Calculated properties

Tersoff (force field) run on diamond cubic Si (space group Fd-3m) finished: atomic volume = 20.0 A^3/atom; vs experiment: volume 20.02 Å³/atom (298 K, diffraction)
MACE-MPA-0+D3(BJ) (machine-learned potential) run on As4S2Se2Br3Cl (space group Pm) finished: ω_max(Γ) of the simulation cell = 350.4 cm^-1
PET-OMat-S (machine-learned potential) run on In2AlN3 (space group No. 156), Ge_Al defect (site 2 of 2), 1/6 substitution finished: substitution energy E_sub = 2.93 eV
r²SCAN0 run on ordered PbS0.5Se0.25Te0.25 (11-20) (space group No. 160), film thickness 6.6 Å finished: calculated E_g^dir = 2.079 eV
PET-OMat-S (machine-learned potential) run on Fe2Co3Ag3 (space group No. 99) finished: incompressibility = 121 GPa
DFT-PBEsol run on zinc blende ZnS (space group F-43m), neutral Zn interstitial, 32-atom cell, S-rich (remark: doubtful: it includes the strain energy of another functional's geometry) finished: energy of formation = 5.78 eV
DFT (LDA) run on BaSr2Hf3O9 (space group No. 123), neutral V_Hf defect (site 1 of 2), cell size N_atoms = 30 (remark: doubtful: the moment doesn't fit the electron count, so bands are partly filled on this k-mesh) finished: cell spin magnetic moment = 3.893 μ_B, maximum spin magnetic moment on a single atom = 0.559 μ_B
MACE-MPA-0 (machine-learned potential) run on ThBiSe (space group P4/nmm) finished: formation energy from the elements = -1.11 eV/atom
PET-OMat-S (machine-learned potential) run on Mg6S2Se3Te (space group No. 156), neutral V_Se defect (site 3 of 3), vs. pure elements, 48 atoms/cell finished: energy of formation = 4.11 eV
MACE-MPA-0 (machine-learned potential) run on Ti2CoCuSb2 (space group R3m) finished: formation energy from the elements = -0.41 eV/atom
DFT-PBE run on GeSi2N4 (space group No. 6) finished: static relative permittivity = 8.9
DFT (LDA) run on SnMoS4 (space group No. 8) finished: average DOS within approximately ±0.2 eV of the Fermi level = 0.337 states/eV per atom
WC run on CoZn (space group P63/mmc), (10-10) surface, 6.8 Å film (remark: doubtful: it includes the strain energy of another functional's geometry) finished: E_surf = 1.83 J m-2
DFT (r2SCAN) run on rock-salt PbSe (space group Fm-3m), (110) surface, 6.6 Å film finished: E_surf = 0.60 J m-2
DFT-PBEsol run on Pb2TeSe (space group Pmc21), (110) surface, 12.9 Å film finished: mean nearest-neighbour distance = 2.949 angstrom, geometric slab thickness excluding atomic radii = 9.775 angstrom, separation of the closest pair of atoms = 2.842 angstrom
mBJ run on beta-trisilicon tetranitride, neutral V_N defect (site 2 of 2), cell size N_atoms = 28 finished: calculated E_LUMO − E_HOMO = 0.000 eV